Computed values

HSE06 run on orthorhombic manganese monotelluride (Cmc21), +0.8% uniaxial strain parallel to [100] finished: calculated Eg = 3.0 eV [measured: MnTe (P63/mmc): band gap = 1.3 eV (roughly, an indirect gap, at liquid-helium temperature, on a bulk sample)]